{"formula": "cubic perovskite PbZrO3", "xc": "PBE", "V/N [A^3/atom]": 14.6, "experimental value": "PbZrO3 (Pbam): volume = 14.25 Å³/atom (300 K, diffraction)"}
{"formula": "WVS3Se", "sg": "P3m1", "xc": "PBE+D3(BJ)", "density ρ [g/cm³]": 6.460, "average nearest-neighbor distance ⟨dNN⟩ [angstrom]": 2.406, "a-axis length [angstrom]": 3.176, "lattice parameter c [angstrom]": 24.13, "mean bond length between the V site and its 6 nearest neighbours [angstrom]": 2.402}
{"formula": "ordered In0.5Al0.5P", "sg": "P-4m2", "case": "uniaxially strained by +1.6% along [001]", "xc": "GFN1-xTB (tight binding)", "strain energy per atom [meV atom⁻¹]": 0.980, "σ_uniaxial (tensile > 0) [GPa]": 0.837}
{"formula": "Zr2Nb3C2N3", "sg": "I4mm", "xc": "PET-MAD-S 1.6 (machine-learned potential)", "frequency of the lowest Γ-point optical mode (negative values denote imaginary frequencies) [cm^-1]": 89.66}
{"formula": "Ti2TaWCo8", "sg": "R3m", "case": "(0001)-plane biaxial strain: +2%, cell clamped out of plane", "xc": "SevenNet-0 (machine-learned potential)", "strain energy per atom [meV atom⁻¹]": 13.72, "average in-plane normal stress (+ tensile, − compressive) [GPa]": 8.491}
{"formula": "Ca5CdO6", "sg": "Cm", "xc": "PBE", "effective mass of electrons [m0]": 0.43}
{"formula": "Mn3Pt", "sg": "P-4m2", "xc": "LDA", "average DOS within approximately ±0.4 eV of the Fermi level [states/eV per atom]": 1.181, "maximum local spin moment [μB]": 2.081, "experimental value": "Mn3Pt (cubic, Pm-3m): ordered moment = 3 μB (for Mn, 77 K)"}
{"formula": "LaGdB12", "sg": "Fm-3m", "case": "uniaxially strained by -1% along [110]", "xc": "MACE-MPA-0 (machine-learned potential)", "V/N [A^3/atom]": 10.2}
{"formula": "Bi2AuCuS4", "sg": "Pm", "case": "(001) in-plane biaxial strain of +1.5%", "xc": "MACE-MPA-0 (machine-learned potential)", "V/N [A^3/atom]": 23.7}
{"formula": "rock-salt YS", "sg": "Fm-3m", "xc": "PBE", "average DOS within approximately ±0.2 eV of the Fermi level [states/eV per atom]": 0.465, "average vF [10⁵ m/s]": 8.568}
{"formula": "SiO2", "sg": "I41/amd", "xc": "PBE", "remark": "without LO-TO splitting", "ω_max(Γ) [cm^-1]": 900, "experimental value": "SiO2 (rutile (stishovite), P42/mnm): highest zone-centre phonon = 967 cm⁻¹ (Raman scattering)"}
{"formula": "MgGeSb2", "sg": "R3m", "xc": "r²SCAN", "formation energy [eV atom⁻¹]": -0.03}